Relaxed structures from a DFT study of Bi on Al's site in Y3Al5O12 (Ia-3d)

They can include metastable forms and reference structures, such as a clean host or a free molecule. Learned potentials proposed many of the starting structures, and made any amorphous part.

A periodic cell (Al39BiO96Y24), relaxed in r2SCAN:
160
Lattice="0 0 -12.0104 0 12.0104 0 12.0104 0 0" pbc="T T T"
Y 9.013 4.513 -12.001
Al 3.127 10.491 -11.993
Y 3.108 1.537 -11.938
O 0.651 7.74 -11.652
O 11.188 9.925 -11.651
O 5.413 1.803 -11.63
O 6.603 4.228 -11.636
O 7.739 0.359 -11.36
O 4.221 5.648 -11.413
O 10.23 6.406 -11.394
O 2.086 11.651 -11.188
O 9.594 2.601 -10.817
O 8.396 8.64 -10.793
O 3.664 9.326 -10.792
O 2.473 3.418 -10.738
Al 6.014 3.025 -10.496
Y 0.072 3.108 -10.474
Al 11.993 8.884 -10.491
Y 6.005 8.984 -10.502
O 0.38 5.413 -10.207
O 6.376 6.612 -10.22
O 5.605 11.393 -10.23
O 11.651 0.822 -9.925
O 8.642 4.786 -9.617
O 2.635 7.224 -9.608
O 9.41 10.817 -9.595
O 3.419 1.272 -9.539
O 7.224 2.402 -9.376
O 4.821 3.645 -9.354
O 1.193 9.594 -9.41
O 10.791 8.347 -9.326
Al 4.508 -0.001 -8.996
Al 3.044 3.044 -8.966
Al 9.009 2.996 -9.012
Al 1.515 6.013 -8.986
Y 4.511 6.021 -8.996
Al 7.506 5.998 -9.009
Y 10.503 6.006 -8.983
Al 2.998 9.009 -9.015
Al 9.015 9.012 -9.009
Y 7.498 12.001 -9.013
Al 10.491 0.018 -8.884
Y 1.537 0.072 -8.902
O 1.272 2.472 -8.592
O 10.793 3.614 -8.639
O 4.793 8.403 -8.626
O 7.225 9.617 -8.641
O 2.657 4.82 -8.366
O 8.627 7.217 -8.402
O 3.37 10.794 -8.396
O 9.326 1.219 -8.346
O 5.649 0.598 -7.79
O 6.38 5.403 -7.788
O 0.374 6.603 -7.783
O 11.652 11.36 -7.74
Al -0.001 3.014 -7.503
Y 6.02 3.014 -7.5
Y 0.009 9.013 -7.498
Al 6.013 9.009 -7.506
O 3.645 2.656 -7.19
O 8.403 3.384 -7.217
O 2.393 8.641 -7.224
O 9.608 9.376 -7.224
O 1.803 0.38 -6.597
O 10.22 5.635 -6.611
O 4.223 6.38 -6.608
O 7.782 11.636 -6.603
O 11.394 1.78 -6.405
O 0.598 4.221 -6.362
O 6.608 7.788 -6.38
O 5.399 10.22 -6.376
Al 0 0 -6.005
Al 6.005 0 -6.005
Al 3.025 1.515 -5.997
Y 8.984 1.508 -6.005
Y 3.014 4.51 -5.99
Al 9.009 4.505 -5.998
Al 0 6.005 -6.005
Al 6.005 6.005 -6.005
Al 3.001 7.506 -6.012
Y 8.996 7.5 -6.02
Y 3.027 10.503 -6.005
Al 8.986 10.496 -6.013
O 6.612 1.79 -5.635
O 5.402 4.223 -5.63
O 11.413 7.79 -5.648
O 0.617 10.23 -5.605
O 4.228 0.375 -5.407
O 7.788 5.63 -5.402
O 1.79 6.376 -5.399
O 10.207 11.63 -5.413
O 2.402 2.635 -4.787
O 9.617 3.369 -4.786
O 3.608 8.627 -4.793
O 8.365 9.355 -4.82
Al 5.998 3.002 -4.505
Y 12.001 2.998 -4.513
Al 0.001 8.996 -4.508
Y 5.99 8.997 -4.51
O 0.358 0.651 -4.271
O 11.636 5.407 -4.228
O 5.631 6.608 -4.223
O 6.362 11.413 -4.22
O 2.685 10.792 -3.664
O 8.64 1.217 -3.614
O 3.384 4.793 -3.608
O 9.354 7.19 -3.645
O 4.785 2.393 -3.369
O 7.217 3.607 -3.384
O 1.217 8.396 -3.371
O 10.738 9.538 -3.418
Y 10.473 11.938 -3.108
Al 1.519 11.992 -3.126
Y 4.512 0.01 -2.997
Al 7.502 0.001 -3.014
Al 2.996 2.998 -3.001
Al 9.012 3.001 -2.996
Y 1.508 6.005 -3.027
Al 4.504 6.013 -3.002
Y 7.5 5.99 -3.014
Al 10.495 5.997 -3.024
Al 3.001 9.015 -2.998
Al 8.966 8.967 -3.044
O 1.219 3.664 -2.685
O 7.19 8.366 -2.656
O 10.817 2.416 -2.6
O 4.786 9.609 -2.634
O 8.591 10.739 -2.472
O 2.6 1.193 -2.416
O 9.375 4.787 -2.402
O 3.368 7.225 -2.393
O 0.359 11.187 -2.086
O 6.405 0.617 -1.78
O 5.635 5.399 -1.79
O 11.63 6.598 -1.804
Y 6.005 3.027 -1.508
Al 0.018 3.127 -1.52
Y 11.939 8.902 -1.537
Al 5.997 8.986 -1.515
O 9.538 8.592 -1.272
O 8.346 2.685 -1.219
O 3.614 3.371 -1.217
O 2.416 9.41 -1.193
O 9.925 0.36 -0.822
O 4.271 11.652 -0.651
O 1.78 5.605 -0.617
O 7.79 6.362 -0.598
O 0.823 2.086 -0.36
O 11.359 4.271 -0.359
O 5.407 7.782 -0.375
O 6.597 10.207 -0.381
Y 8.903 10.474 -0.072
Bi 0 0 -0.001
Al 6.005 0 0
Al 8.884 1.52 -0.018
Al 3.014 4.508 -0.001
Al 0 6.005 0
Al 6.005 6.005 0
Y 2.998 7.498 -0.009
Al 8.996 7.503 0.001

A periodic cell (Al39BiO96Y24, charge +1, atomic moments summing to 0.9 μB), relaxed in r2SCAN:
160
Lattice="0 0 -12.0104 0 12.0104 0 12.0104 0 0" pbc="T T T"
Y 3.127 1.545 -11.956
Al 8.897 1.53 -12.007
Y 9.006 4.516 -12.003
O 0.633 7.751 -11.652
O 5.414 1.801 -11.634
O 6.61 4.226 -11.638
O 11.255 10 -11.646
O 7.751 0.359 -11.377
O 4.22 5.644 -11.407
O 10.23 6.394 -11.398
O 2.011 11.647 -11.255
O 9.612 2.608 -10.808
O 2.44 3.403 -10.76
O 8.399 8.638 -10.799
O 3.649 9.343 -10.793
Al 6.015 3.023 -10.498
Y 0.053 3.127 -10.466
Al 0.003 8.898 -10.481
Y 6.001 8.983 -10.5
O 0.376 5.414 -10.209
O 6.377 6.612 -10.221
O 5.617 11.398 -10.229
O 11.647 0.756 -9.999
O 3.403 1.25 -9.571
O 8.644 4.786 -9.617
O 2.63 7.227 -9.611
O 9.402 10.809 -9.613
O 7.227 2.399 -9.381
O 4.808 3.629 -9.365
O 1.202 9.613 -9.402
O 10.793 8.362 -9.343
Al 4.513 0.001 -9
Al 3.032 3.032 -8.978
Al 9.008 3 -9.007
Al 1.512 6.015 -8.987
Y 4.509 6.014 -8.996
Al 7.507 5.998 -9.008
Y 10.5 6.01 -8.983
Al 3.003 9.008 -9.01
Al 9.01 9.007 -9.008
Y 7.494 12.003 -9.006
Y 1.544 0.054 -8.883
Al 10.481 12.007 -8.898
O 1.25 2.44 -8.607
O 10.799 3.611 -8.638
O 4.791 8.405 -8.631
O 7.225 9.617 -8.644
O 9.343 1.217 -8.361
O 2.646 4.808 -8.381
O 8.631 7.219 -8.404
O 3.371 10.799 -8.399
O 5.644 0.603 -7.79
O 6.378 5.4 -7.79
O 0.372 6.61 -7.785
O 11.652 11.377 -7.751
Al 0.001 3.01 -7.497
Y 6.014 3.014 -7.501
Y 0.007 9.006 -7.494
Al 6.012 9.009 -7.507
O 3.629 2.645 -7.203
O 8.404 3.379 -7.219
O 2.392 8.644 -7.225
O 9.612 9.381 -7.227
O 1.8 0.376 -6.596
O 10.222 5.634 -6.611
O 4.22 6.379 -6.61
O 7.785 11.638 -6.61
O 11.398 1.781 -6.393
O 0.603 4.22 -6.366
O 6.61 7.791 -6.378
O 5.399 10.222 -6.377
Al 0 0 -6.005
Al 6.005 0 -6.005
Al 3.023 1.512 -5.995
Y 8.983 1.511 -6.009
Y 3.013 4.509 -5.996
Al 9.008 4.504 -5.998
Al 0 6.005 -6.005
Al 6.005 6.005 -6.005
Al 3.002 7.507 -6.012
Y 8.996 7.501 -6.014
Y 3.027 10.5 -6.001
Al 8.987 10.499 -6.015
O 6.611 1.789 -5.633
O 5.4 4.22 -5.632
O 11.407 7.79 -5.644
O 0.612 10.23 -5.617
O 4.225 0.373 -5.4
O 7.79 5.632 -5.4
O 1.788 6.377 -5.399
O 10.209 11.634 -5.414
O 2.398 2.63 -4.783
O 9.617 3.367 -4.785
O 3.606 8.631 -4.791
O 8.381 9.365 -4.808
Al 5.998 3.002 -4.504
Y 12.003 3.005 -4.516
Y 5.996 8.997 -4.509
Al 12.009 9 -4.513
O 0.358 0.633 -4.259
O 11.638 5.4 -4.225
O 5.632 6.61 -4.22
O 6.366 11.407 -4.22
O 8.638 1.211 -3.611
O 3.379 4.792 -3.606
O 9.364 7.203 -3.629
O 2.667 10.794 -3.649
O 4.785 2.393 -3.366
O 7.219 3.606 -3.379
O 1.211 8.4 -3.372
O 10.76 9.571 -3.403
Al 1.529 0.003 -3.112
Y 10.466 11.957 -3.127
Y 4.516 0.008 -3.004
Al 7.497 -0.001 -3.01
Al 3 3.003 -3.002
Al 9.007 3.003 -3
Y 1.51 6 -3.027
Al 4.503 6.012 -3.002
Y 7.5 5.996 -3.014
Al 10.498 5.995 -3.023
Al 3.002 9.01 -3.003
Al 8.978 8.979 -3.032
O 1.217 3.649 -2.667
O 10.808 2.398 -2.608
O 7.202 8.381 -2.645
O 4.783 9.612 -2.629
O 2.608 1.202 -2.397
O 9.38 4.783 -2.399
O 3.366 7.225 -2.393
O 8.606 10.761 -2.439
O 0.363 11.255 -2.011
O 6.393 0.613 -1.781
O 5.633 5.399 -1.789
O 11.634 6.596 -1.801
Y 6.009 3.027 -1.51
Al 12.007 3.113 -1.529
Y 11.956 8.883 -1.544
Al 5.995 8.988 -1.512
O 8.361 2.667 -1.217
O 3.611 3.372 -1.211
O 9.57 8.607 -1.25
O 2.397 9.402 -1.201
O 9.999 0.364 -0.755
O 1.78 5.617 -0.612
O 7.79 6.367 -0.603
O 4.259 11.652 -0.633
O 0.755 2.011 -0.364
O 11.376 4.259 -0.358
O 5.4 7.785 -0.372
O 6.596 10.21 -0.376
Y 8.883 10.466 -0.054
Bi 0 0 0
Al 6.005 0 0
Al 3.01 4.513 0.001
Al 0 6.005 0
Al 6.005 6.005 0
Y 3.004 7.494 -0.007
Al 9 7.497 -0.001
Al 3.112 10.481 -0.003

A periodic cell (Al19BiO48Y12, charge +2), relaxed in HSE06 with forces of up to 0.13 eV/Å left:
80
Lattice="6.0052 6.0052 -6.0052 6.0052 6.0052 6.0052 6.0052 -6.0052 -6.0052" pbc="T T T"
O 11.652 0.66 -10.103
Al 10.474 -0.02 -8.922
O 13.23 2.403 -8.631
O 9.355 1.214 -8.379
Al 12 2.987 -7.503
O 8.389 3.388 -7.218
O 7.784 -0.372 -6.618
O 6.666 -4.096 -6.367
O 11.401 1.778 -6.379
O 12.606 4.202 -6.37
Al 8.993 -1.496 -6.019
Al 6.007 0 -6.007
Y 8.991 1.503 -6.023
Al 9.096 4.468 -6.027
Y 14.878 4.46 -6.04
O 6.618 1.766 -5.651
O 10.209 -0.364 -5.413
O 13.778 6.363 -5.395
O 7.915 5.646 -5.348
O 8.41 -2.624 -4.79
O 14.404 2.629 -4.795
O 9.639 3.349 -4.793
Y 6.04 -2.864 -4.458
Al 6.027 2.915 -4.47
Y 11.994 2.984 -4.505
O 6.371 -0.593 -4.205
O 12.368 0.611 -4.241
O 11.64 5.395 -4.23
O 8.635 1.213 -3.615
O 15.399 4.795 -3.624
O 9.388 7.223 -3.604
O 4.793 2.373 -3.35
O 7.217 3.622 -3.389
O 13.224 8.398 -3.378
Y 10.462 -0.033 -3.142
Al 3.004 -3.002 -3.005
Y 4.505 0.018 -2.985
Al 7.502 0.012 -2.988
Al 3.004 3.003 -3.005
Al 9.009 3.003 -3.004
Al 10.517 5.994 -3.02
Y 13.515 5.988 -3.023
Y 7.554 6.038 -2.866
O 13.225 3.632 -2.659
O 4.794 -2.392 -2.63
O 10.801 2.383 -2.619
O 8.63 -1.218 -2.404
O 2.619 1.211 -2.385
O 9.383 4.793 -2.394
O 6.379 0.611 -1.779
O 5.649 5.394 -1.768
O 11.648 6.599 -1.804
Y 6.024 3.02 -1.503
Al 11.992 3.09 -1.539
Y 11.979 8.871 -1.548
O 8.38 2.657 -1.215
O 3.614 3.377 -1.215
O 9.608 8.629 -1.219
O 10.104 0.362 -0.661
O 4.241 -0.357 -0.613
O 7.809 6.369 -0.596
O 11.4 4.239 -0.358
Al 6.007 0 -0.002
Y 3.143 1.548 0.03
Al 8.921 1.538 0.018
Y 9.027 4.503 0.015
Al 6.006 6.006 -0.002
Al 9.025 7.5 0.01
O 5.412 1.803 0.362
O 6.618 4.228 0.37
O 11.353 10.102 0.359
O 10.234 6.377 0.61
O 9.629 2.619 1.209
Al 6.018 3.019 1.493
O 8.664 4.792 2.371
O 4.79 3.602 2.622
Al 7.544 6.026 2.913
Al 3.004 3.003 3.001
O 6.367 5.347 4.094
Bi 6.005 6.004 6.004

A periodic cell (Al19BiO48Y12, charge +1, net moment 1 μB), relaxed in HSE06:
80
Lattice="6.0052 6.0052 -6.0052 6.0052 6.0052 6.0052 6.0052 -6.0052 -6.0052" pbc="T T T"
O 11.647 0.74 -10.016
Al 10.482 0.003 -8.902
O 13.24 2.419 -8.625
O 9.335 1.217 -8.359
Al 12.003 2.99 -7.508
O 8.408 3.398 -7.205
O 7.781 -0.388 -6.616
O 6.746 -4.009 -6.371
O 11.402 1.775 -6.395
O 12.606 4.202 -6.369
Y 14.901 4.47 -6.053
Al 8.997 -1.502 -6.016
Al 6.007 0 -6.007
Y 8.986 1.499 -6.019
Al 9.117 4.475 -6.004
O 6.639 1.752 -5.65
O 10.208 -0.363 -5.414
O 13.763 6.364 -5.375
O 8.003 5.641 -5.268
O 8.426 -2.618 -4.778
O 14.41 2.635 -4.794
O 9.659 3.329 -4.79
Y 6.052 -2.888 -4.468
Al 6.004 2.895 -4.477
Y 11.999 2.978 -4.51
O 12.369 0.632 -4.255
O 6.37 -0.593 -4.204
O 11.624 5.397 -4.233
O 8.641 1.214 -3.609
O 15.41 4.807 -3.606
O 9.393 7.234 -3.588
O 7.204 3.604 -3.4
O 13.225 8.404 -3.372
O 4.79 2.352 -3.33
Y 10.473 -0.045 -3.118
Al 3.004 -3.003 -3.004
Y 4.509 0.012 -2.981
Al 7.508 0.009 -2.992
Al 3.004 3.003 -3.004
Al 9.009 3.003 -3.004
Al 10.51 5.997 -3.017
Y 13.513 5.993 -3.029
Y 7.543 6.051 -2.89
O 13.228 3.653 -2.68
O 4.793 -2.398 -2.636
O 10.815 2.402 -2.61
O 8.625 -1.228 -2.421
O 2.609 1.198 -2.403
O 9.377 4.792 -2.4
O 6.394 0.609 -1.775
O 5.648 5.373 -1.754
O 11.649 6.598 -1.805
Y 6.019 3.027 -1.501
Al 12.014 3.11 -1.532
Y 11.966 8.894 -1.539
O 8.359 2.678 -1.218
O 3.608 3.371 -1.216
O 9.592 8.623 -1.23
O 10.016 0.366 -0.741
O 4.255 -0.357 -0.634
O 7.81 6.368 -0.595
O 11.38 4.254 -0.359
Al 6.007 0 -0.002
Bi 12.009 0 -0.001
Y 3.119 1.539 0.044
Al 8.902 1.531 -0.004
Y 9.033 4.506 0.011
Al 6.006 6.005 -0.002
Al 9.022 7.507 0.007
O 5.413 1.804 0.361
O 6.616 4.231 0.386
O 11.272 10.014 0.363
O 10.238 6.393 0.607
O 9.61 2.608 1.196
Al 6.015 3.015 1.5
O 8.684 4.789 2.351
O 4.778 3.586 2.616
Al 7.536 6.003 2.893
Al 3.004 3.003 3.001
O 6.371 5.266 4.007

A periodic cell (Al19BiO48Y12), relaxed in HSE06 with forces of up to 0.21 eV/Å left:
80
Lattice="6.0052 6.0052 -6.0052 6.0052 6.0052 6.0052 6.0052 -6.0052 -6.0052" pbc="T T T"
O 11.65 0.805 -9.943
Al 10.493 0.025 -8.886
O 13.251 2.434 -8.622
O 9.321 1.219 -8.343
Al 12.005 2.992 -7.518
O 8.425 3.411 -7.193
O 7.779 -0.401 -6.614
O 6.813 -3.934 -6.371
O 11.404 1.774 -6.406
O 12.599 4.2 -6.369
Y 14.917 4.474 -6.064
Al 8.998 -1.51 -6.014
Al 6.006 0 -6.007
Y 8.979 1.499 -6.015
Al 9.134 4.486 -5.982
O 6.657 1.74 -5.651
O 10.207 -0.362 -5.419
O 13.751 6.362 -5.356
O 8.077 5.642 -5.201
O 8.441 -2.613 -4.766
O 14.411 2.639 -4.791
O 9.677 3.313 -4.788
Y 6.065 -2.905 -4.478
Al 5.982 2.878 -4.487
Y 12.006 2.976 -4.501
O 12.369 0.652 -4.267
O 6.368 -0.587 -4.201
O 11.609 5.399 -4.236
O 8.645 1.216 -3.61
O 15.423 4.819 -3.588
O 9.398 7.246 -3.573
O 7.193 3.587 -3.413
O 13.227 8.403 -3.37
O 4.788 2.335 -3.315
Y 10.48 -0.059 -3.103
Y 4.503 0.008 -2.976
Al 7.518 0.007 -2.994
Al 3.004 3.003 -3.004
Al 9.01 3.003 -3.004
Al 10.501 5.998 -3.015
Y 13.509 5.998 -3.032
Y 7.541 6.063 -2.906
O 13.231 3.671 -2.692
O 4.791 -2.398 -2.641
O 10.825 2.417 -2.594
O 8.62 -1.24 -2.435
O 2.594 1.187 -2.419
O 9.373 4.79 -2.399
O 6.407 0.606 -1.774
O 11.648 6.593 -1.806
O 5.651 5.355 -1.742
Y 6.013 3.032 -1.502
Al 12.036 3.128 -1.521
Y 11.954 8.909 -1.535
O 8.342 2.692 -1.221
O 3.609 3.367 -1.217
O 9.578 8.62 -1.241
O 9.942 0.363 -0.806
O 4.267 -0.357 -0.653
O 7.811 6.369 -0.59
O 11.36 4.266 -0.357
Al 6.007 0 -0.001
Al 8.885 1.52 -0.026
Y 9.039 4.506 0.004
Al 6.006 6.006 -0.002
Al 9.021 7.516 0.005
Y 3.103 1.532 0.057
O 5.418 1.805 0.36
O 6.615 4.233 0.398
O 11.208 9.941 0.362
O 10.24 6.407 0.607
O 9.593 2.594 1.185
Al 6.013 3.014 1.508
O 8.698 4.786 2.333
O 4.766 3.572 2.611
Al 7.526 5.981 2.876
Al 3.005 3.003 3.001
Al 9.009 3.003 3
O 6.37 5.198 3.931
Bi 6.007 6.007 6.001

A periodic cell (Al19BiO48Y12, charge +2), relaxed in DD-RSH-CAM with forces of up to 0.15 eV/Å left:
80
Lattice="6.0052 6.0052 -6.0052 6.0052 6.0052 6.0052 6.0052 -6.0052 -6.0052" pbc="T T T"
O 11.657 0.628 -10.114
Al 10.481 -0.021 -8.926
O 13.228 2.416 -8.634
O 9.358 1.208 -8.397
Al 12 2.987 -7.504
O 8.41 3.386 -7.218
O 7.787 -0.371 -6.604
O 6.634 -4.107 -6.362
O 11.415 1.781 -6.377
O 12.595 4.199 -6.37
Al 8.993 -1.497 -6.018
Al 6.007 0 -6.007
Y 8.991 1.502 -6.028
Al 9.093 4.474 -6.028
Y 14.87 4.459 -6.05
O 6.604 1.765 -5.652
O 10.206 -0.363 -5.424
O 7.904 5.651 -5.38
O 13.777 6.361 -5.409
O 8.422 -2.627 -4.792
O 14.418 2.633 -4.799
O 9.621 3.351 -4.799
Y 6.049 -2.856 -4.459
Al 6.028 2.919 -4.476
Y 11.991 2.985 -4.505
O 6.37 -0.582 -4.201
O 12.367 0.598 -4.242
O 11.641 5.409 -4.227
O 8.64 1.208 -3.602
O 15.398 4.795 -3.603
O 9.385 7.221 -3.592
O 4.799 2.39 -3.352
O 7.217 3.602 -3.387
O 13.22 8.411 -3.374
Y 10.464 -0.043 -3.15
Al 3.004 -3.002 -3.004
Y 4.505 0.021 -2.986
Al 7.504 0.012 -2.988
Al 3.004 3.003 -3.005
Al 9.009 3.003 -3.004
Al 10.514 5.994 -3.021
Y 13.514 5.984 -3.023
Y 7.554 6.047 -2.858
O 13.22 3.615 -2.656
O 4.798 -2.405 -2.634
O 10.801 2.403 -2.621
O 8.633 -1.216 -2.417
O 2.621 1.211 -2.405
O 9.379 4.797 -2.407
O 6.377 0.597 -1.782
O 5.651 5.408 -1.767
O 11.648 6.588 -1.808
Y 6.027 3.021 -1.504
Al 11.991 3.087 -1.533
Y 11.969 8.863 -1.548
O 8.397 2.655 -1.21
O 3.6 3.373 -1.21
O 9.596 8.632 -1.217
O 4.241 -0.356 -0.599
O 10.114 0.356 -0.629
O 7.813 6.369 -0.585
O 11.415 4.24 -0.357
Al 6.007 0 -0.002
Y 3.151 1.548 0.04
Al 8.925 1.532 0.02
Y 9.027 4.504 0.019
Al 6.007 6.005 -0.002
Al 9.026 7.503 0.01
O 5.424 1.807 0.361
O 6.603 4.225 0.369
O 11.385 10.112 0.354
O 10.231 6.376 0.595
O 9.608 2.62 1.209
Al 6.018 3.019 1.496
O 8.661 4.797 2.389
O 4.791 3.59 2.625
Al 7.538 6.027 2.916
Al 3.004 3.003 3.001
O 6.362 5.379 4.105
Bi 6.005 6.003 6.003

A periodic cell (Al19BiO48Y12, charge +1, net moment 1 μB), relaxed in DD-RSH-CAM:
80
Lattice="6.0052 6.0052 -6.0052 6.0052 6.0052 6.0052 6.0052 -6.0052 -6.0052" pbc="T T T"
O 11.652 0.72 -10.017
Al 10.485 0.003 -8.902
O 13.239 2.432 -8.628
O 9.336 1.213 -8.373
Al 12.003 2.99 -7.51
O 8.428 3.397 -7.204
O 7.784 -0.386 -6.601
O 6.726 -4.01 -6.367
O 11.418 1.778 -6.393
O 12.594 4.198 -6.369
Y 14.892 4.467 -6.058
Al 8.996 -1.503 -6.016
Al 6.007 0 -6.007
Y 8.983 1.5 -6.022
Al 9.117 4.479 -6.004
O 6.625 1.75 -5.651
O 10.204 -0.362 -5.425
O 13.761 6.362 -5.389
O 8.002 5.646 -5.288
O 8.439 -2.621 -4.78
O 14.423 2.638 -4.797
O 9.646 3.329 -4.794
Y 6.057 -2.879 -4.468
Al 6.003 2.895 -4.48
Y 11.996 2.976 -4.506
O 12.369 0.619 -4.258
O 6.369 -0.581 -4.2
O 11.625 5.412 -4.23
O 8.645 1.21 -3.596
O 15.409 4.808 -3.585
O 9.39 7.232 -3.575
O 7.203 3.584 -3.399
O 13.222 8.417 -3.369
O 4.794 2.366 -3.331
Y 10.472 -0.051 -3.127
Al 3.004 -3.002 -3.004
Y 4.506 0.015 -2.978
Al 7.51 0.009 -2.992
Al 3.004 3.003 -3.004
Al 9.009 3.003 -3.004
Al 10.508 5.997 -3.017
Y 13.513 5.99 -3.031
Y 7.546 6.056 -2.881
O 13.224 3.639 -2.678
O 4.797 -2.411 -2.64
O 10.815 2.422 -2.61
O 8.628 -1.227 -2.434
O 2.609 1.197 -2.423
O 9.373 4.796 -2.413
O 6.394 0.594 -1.779
O 5.65 5.387 -1.751
O 11.65 6.587 -1.809
Y 6.022 3.029 -1.502
Al 12.015 3.111 -1.529
Y 11.96 8.885 -1.541
O 8.373 2.676 -1.215
O 3.595 3.367 -1.212
O 9.579 8.627 -1.228
O 10.017 0.361 -0.721
O 4.257 -0.357 -0.62
O 7.814 6.367 -0.583
O 11.393 4.256 -0.358
Bi 0.001 0 -0.002
Al 6.007 0 -0.002
Y 3.128 1.54 0.049
Al 8.901 1.527 -0.005
Y 9.036 4.505 0.014
Al 6.007 6.005 -0.002
Al 9.022 7.509 0.007
O 5.425 1.808 0.36
O 6.601 4.228 0.385
O 11.293 10.015 0.358
O 10.235 6.392 0.592
O 9.59 2.609 1.195
Al 6.015 3.015 1.502
O 8.682 4.793 2.365
O 4.78 3.573 2.62
Al 7.533 6.002 2.893
Al 3.004 3.003 3.001
O 6.367 5.286 4.008

A periodic cell (Al19BiO48Y12), relaxed in DD-RSH-CAM with forces of up to 0.12 eV/Å left:
80
Lattice="6.0052 6.0052 -6.0052 6.0052 6.0052 6.0052 6.0052 -6.0052 -6.0052" pbc="T T T"
O 11.65 0.793 -9.933
Al 10.491 0.029 -8.88
O 13.249 2.451 -8.623
O 9.318 1.219 -8.348
Al 12.004 2.994 -7.515
O 8.448 3.409 -7.189
O 7.781 -0.4 -6.599
O 6.8 -3.923 -6.367
O 11.419 1.775 -6.407
O 12.594 4.197 -6.367
Y 14.914 4.477 -6.069
Al 9 -1.509 -6.015
Al 6.006 0.001 -6.007
Y 8.976 1.503 -6.015
Al 9.141 4.486 -5.978
O 6.644 1.735 -5.651
O 10.204 -0.36 -5.425
O 13.746 6.363 -5.369
O 8.087 5.644 -5.213
O 8.458 -2.616 -4.77
O 14.423 2.644 -4.796
O 9.67 3.312 -4.787
Y 6.069 -2.901 -4.475
Al 5.978 2.872 -4.487
Y 12.002 2.967 -4.507
O 12.369 0.638 -4.272
O 6.367 -0.581 -4.199
O 11.612 5.415 -4.232
O 8.651 1.211 -3.596
O 15.421 4.822 -3.566
O 9.396 7.243 -3.556
O 7.189 3.564 -3.41
O 13.222 8.417 -3.362
O 4.788 2.341 -3.313
Y 10.481 -0.063 -3.106
Al 3.004 -3.002 -3.005
Y 4.505 0.008 -2.97
Al 7.516 0.008 -2.995
Al 3.004 3.002 -3.004
Al 9.009 3.003 -3.004
Al 10.503 5.998 -3.013
Y 13.517 5.997 -3.039
Y 7.535 6.068 -2.905
O 13.23 3.664 -2.697
O 4.796 -2.411 -2.645
O 10.83 2.442 -2.599
O 8.623 -1.237 -2.452
O 2.597 1.183 -2.444
O 9.368 4.795 -2.412
O 6.407 0.592 -1.776
O 11.652 6.586 -1.81
O 5.648 5.368 -1.737
Y 6.016 3.038 -1.505
Al 12.041 3.134 -1.521
Y 11.95 8.909 -1.531
O 8.349 2.695 -1.22
O 3.595 3.361 -1.212
O 9.561 8.621 -1.238
O 9.932 0.362 -0.794
O 4.272 -0.357 -0.639
O 7.815 6.365 -0.584
O 11.374 4.271 -0.358
Bi 0.001 0 -0.001
Al 6.007 0 -0.002
Al 8.878 1.52 -0.031
Y 9.043 4.503 0.008
Al 6.006 6.006 -0.002
Al 9.018 7.514 0.006
Y 3.105 1.529 0.061
O 5.424 1.809 0.358
O 6.598 4.231 0.398
O 11.219 9.931 0.36
O 10.237 6.405 0.59
O 9.57 2.597 1.181
Al 6.014 3.012 1.507
O 8.701 4.787 2.34
O 4.769 3.554 2.614
Al 7.526 5.976 2.87
Al 3.004 3.003 3.001
O 6.367 5.211 3.922
